Simulation summary

1. ZrCo3Si4 (space group Pmm2): GGA-PBE average volume per atom 13 Å3/atom
2. tetragonal Cu2PbGeSe4 (space group I-4), biaxial ε_∥ = -3%, (001) plane: PET-OMAD-S (machine-learned potential) average volume per atom 24 Å3/atom
3. Al3GaP4 (space group I422), at 3 GPa: revPBE average volume per atom 16 Å3/atom
4. monoclinic ordered BiSc0.5In1.5N3 (space group C2): PET-MAD-S 1.6 (machine-learned potential) average volume per atom 14 Å3/atom
5. rock-salt TiN (space group Fm-3m), at 12 GPa: r2SCAN+rVV10 average volume per atom 9 Å3/atom; vs experiment: TiN (Fm-3m) at ambient pressure: volume = 9.51 Å³/atom (diffraction)
6. monoclinic Sc3NiSi3 (space group C2/m), biaxial ε_∥ = -3%, (001) plane: MACE-MPA-0 (machine-learned potential) average volume per atom 16 Å3/atom
7. orthorhombic HfGeSi2O8 (space group C222): GGA-PBEsol average volume per atom 10 Å3/atom
8. rhombohedral ordered FeSn0.25Si0.75 (space group R3), -0.5% uniaxial deformation along [0001]: GGA-PBE average volume per atom 12 Å3/atom
9. orthorhombic Na2HgGeO4 (space group Pmm2): GGA-PBE average volume per atom 13 Å3/atom
10. HfCSi (space group Fdd2), at 1.5 GPa: PET-OMAD-S (machine-learned potential) average volume per atom 14 Å3/atom
11. tetragonal ordered Mg0.5Zn0.5Cl2 (space group P-4m2): rev-vdW-DF2 average volume per atom 25 Å3/atom
12. cubic NaLiO (space group F-43m): GGA-PBE average volume per atom 12 Å3/atom
13. trigonal VMo3STe7 (space group P3m1): rev-vdW-DF2 average volume per atom 24 Å3/atom
14. tetragonal Ca2TiNbO6 (space group P4/mmm): GGA-PBE average volume per atom 12 Å3/atom
15. trigonal ordered In0.25Ga0.75N (space group P3m1): GFN1-xTB (tight binding) average volume per atom 14 Å3/atom
16. hexagonal ordered Mg0.5Zn0.5 (space group P-6m2), biaxial ε_∥ = -0.75%, (0001) plane: PET-MAD-S 1.6 (machine-learned potential) average volume per atom 18 Å3/atom
17. SrPCl (space group I4mm): optB88-vdW average volume per atom 29 Å3/atom
18. monoclinic HfTi5N6 (space group C2/m), -1.6% uniaxial deformation along [100]: MACE-MPA-0 (machine-learned potential) average volume per atom 10 Å3/atom
19. trigonal PbHgS2 (space group P3m1): PET-OMat-S (machine-learned potential) average volume per atom 31 Å3/atom
20. tetragonal HfZr2NbO8 (space group P-4m2), +3% uniaxial deformation along [100]: GGA-PBEsol average volume per atom 11 Å3/atom
21. orthorhombic Cd3SeTe2 (space group C222): GGA-PBE average volume per atom 30 Å3/atom
22. tetragonal ordered Sr0.5Ba0.5ZrO3 (space group P4/mmm), +0.75% uniaxial deformation along [100]: r²SCAN average volume per atom 15 Å3/atom
23. rutile WO2 (space group P42/mnm): GGA-PBE average volume per atom 11 Å3/atom; vs experiment: WO2 (P21/c): volume = 11.09 Å³/atom (diffraction)
24. Mo3B (space group Cmcm): GGA-PBE average volume per atom 13 Å3/atom
25. monoclinic Ta3Mo2CrN6 (space group C2/m), biaxial ε_∥ = -2.25%, (001) plane: GGA-PBE average volume per atom 10 Å3/atom
26. orthorhombic Fe2PtNi (space group Cmmm), biaxial ε_∥ = -3%, (010) plane: MACE-MPA-0 (machine-learned potential) average volume per atom 13 Å3/atom
27. zircon (ZrSiO4), -4.5% uniaxial deformation along [110]: PET-MAD-S 1.6 (machine-learned potential) average volume per atom 11 Å3/atom; vs experiment: unstrained ZrSiO4 (I41/amd): volume = 10.90 Å³/atom (diffraction)
28. hexagonal ScYN2 (space group P-6m2), P = 5 GPa: GGA-PBEsol average volume per atom 15 Å3/atom
29. tetragonal Pd5CdAs (space group P4/mmm), -2.25% uniaxial deformation along [001]: r²SCAN average volume per atom 16 Å3/atom
30. zinc-blende GaAs (space group F-43m): GGA-PBE average volume per atom 24 Å3/atom; vs experiment: volume = 22.59 Å³/atom (diffraction)
31. CoNiSi2 (space group Pmn21): PET-OMAD-S (machine-learned potential) average volume per atom 12 Å3/atom
32. vacancy-ordered double perovskite cesium hexachlorostannate: MACE-MPA-0 (machine-learned potential) average volume per atom 35 Å3/atom; vs experiment: volume = 30.78 Å³/atom (diffraction)